anti-ThCr2Si2-type La2BiO2, (1 0 1)-oriented surface, 11.6 Å slab | DFT (PBEsol) | average DOS within approximately ±0.2 eV of the Fermi level: 0.126 states/eV per atom
C15 TiCo2, substitutional Ni impurity at the Co site, 1 in every 16 substituted | DFT (PBEsol) | substitution energy: 0.00 eV
SrAgAs (P63/mmc), (11-20) surface, 8.9 Å film | r2SCAN meta-GGA | surface formation energy: 0.88 J/m^2
Rh (elemental rhodium), (111) thin film, about 11 Å thick, with iridium in place of the outermost rhodium | DFT (PBEsol) | average distance from each atom to its closest neighbor: 2.657 angstrom | vertical distance between the top and bottom atoms: 8.691 angstrom | first-neighbor distance from a substitutional site to the film's host atoms: 2.652 angstrom
WTiO4 (I-4m2) | DFT (PBE) | elastic stiffness c33: 220.8 GPa | elastic stiffness c44: 56.92 GPa | Poisson's ratio (Voigt–Reuss–Hill average): 0.276 | polycrystalline P-wave velocity: 6.424 km/s | polycrystalline shear wave velocity: 3.575 km/s | Debye temperature from elastic constants: 528.9 K
NiSi (nickel monosilicide) (Pmmn), (0 0 1)-oriented surface, 4.7 Å slab | DFT (PBE) (remark: doubtful) | average DOS within approximately ±0.2 eV of the Fermi level: 0.347 states/eV per atom
PtS2 (P-3m1), sheet, 2 layers | PBE+D3(BJ) | E_vac − E_VBM: 5.52 eV
W3Se4S2, 2D form | rev-vdW-DF2 | E_vac − E_VBM: 5.47 eV
ScSn3 (P63/mmc) | DFT (PBEsol) | average DOS within approximately ±0.4 eV of the Fermi level: 0.590 states/eV per atom
AlCl3 (aluminium trichloride) (C2/m), 2D form, 3-layer stack | PET-OMat-S+D3(BJ) (machine-learned potential) | cleavage energy: 0.20 J/m^2
wurtzite HgS (P63mc), Cu substituting for Hg, 1 in 18 | PET-OMat-S (machine-learned potential) | substitution energy: 0.13 eV
GaSe (gallium monoselenide) (P-6m2), 2D form, 1 monolayer | HSE06@PBE | electron affinity (EA): 3.46 eV; vs observed: GaSe (phase not stated): electron affinity = 3.35 eV
SnP, (100) film, about 12 Å thick, with Al for the outermost Sn | rev-vdW-DF2 (remark: doubtful) | average DOS within approximately ±0.2 eV of the Fermi level: 0.342 states/eV per atom
α-Si3N4 (P31c), Ce substituting for Si (site 1 of 2), 1 in 12 | DFT (PBEsol) | calculated largest eigenvalue gap in the neighborhood of the Fermi level: 1.496 eV | calculated gap between the highest occupied and lowest unoccupied levels: 1.496 eV; vs observed: undoped Si3N4 (P31c): optical gap = 5.6 eV (powder, diffuse reflectance edge)
YNiRh4 (Cmmm) | SevenNet-l3i5 (machine-learned potential) | V/N: 16.6 Å3/atom
BaFeNiAl9 (P-6m2) | r2SCAN meta-GGA | average DOS within approximately ±0.4 eV of the Fermi level: 0.228 states/eV per atom
Ba2AlSb, (010) thin film, thickness ≈ 10 Å, indices referred to the ordered cell, As substituted for the outermost Sb | DFT (PBE) | average distance from each atom to its closest neighbor: 3.092 angstrom | vertical distance between the top and bottom atoms: 8.050 angstrom | first-neighbor distance from a substitutional site to the film's host atoms: 2.686 angstrom
tetragonal WSi2 (I4/mmm), neutral O interstitial, under -2.4% of biaxial strain in the (001) plane, 27-atom cell, W-rich | DFT (PBE) | formation energy: 2.98 eV
tausonite (strontium titanium trioxide), substitutional Na impurity at the Sr site, 1 in every 8 substituted | DFT (PBE) | cell length a: 3.933 angstrom | average nearest-neighbor distance at the 12-coordinate dopant site: 2.812 angstrom | per-atom volume change ΔV/V_0: -0.381 %
ordered Hf0.5Zr0.5GeO4 (I-4) | DFT (PBEsol) | energy relative to the composition-weighted average of HfGeO4 and ZrGeO4 in their I41/a forms: 0.358 meV atom⁻¹
InHF2 (P4/mmm), neutral H self-interstitial, cell size N_atoms = 32 | DFT (PBE) | largest displacement of a host atom: 0.035 angstrom
zirconium sulfocarbide MAX phase, substitutional N impurity at the C site, 1 in every 8 substituted | DFT (PBE) | average DOS within approximately ±0.4 eV of the Fermi level: 0.251 states/eV per atom
ordered LiMg0.75Cd0.25 (R-3m) | DFT-LDA | bulk modulus B_0: 32 GPa
InN (F-43m), (110) surface, 8.8 Å film | PBE+D3(BJ) | E_vac − E_VBM: 5.19 eV
ordered Hg0.6Zn0.4Se0.2Te0.8 (Cm), neutral Zn-site vacancy (next to 3 Se and 1 Te), 30-site supercell, all Δμ = 0 relative to the elemental phases | PBE+D3(BJ) (remark: doubtful: it includes the strain energy of another functional's geometry) | formation energy: 1.60 eV
ordered PbTe0.25Se0.75 (Pm-3m), neutral Te-site vacancy, 32-site supercell, all Δμ = 0 relative to the elemental phases | DFT (PBEsol) | formation energy: 1.58 eV
Ge2SeTe (Cm), (010) surface, 10.1 Å film | DFT-LDA | E_vac − E_VBM: 5.14 eV
Ti3IrSi4 (Pm), neutral Si-on-Ir antisite defect, cell size N_atoms = 32 | DFT (PBEsol) | average DOS within approximately ±0.4 eV of the Fermi level: 0.559 states/eV per atom
LiNbO3-type zinc metatitanate, (11-20)-oriented surface, 10.3 Å slab | DFT (PBE) | E_vac − E_VBM: 6.84 eV
IrO2 (iridium(IV) oxide) (P4_2/mnm), (1 0 0)-oriented surface, 9.1 Å slab | DFT (PBEsol) | workfunction: 6.37 eV
Co2AlSi2 (P-3m1), (0001)-oriented surface, 13.9 Å slab | DFT (PBEsol) (remark: doubtful: it includes the strain energy of another functional's geometry) | surface formation energy: 1.86 J/m^2
MgScGaO4 (R3m), (11-20)-oriented surface, 4.9 Å slab | DFT-LDA | electron affinity (EA): 2.91 eV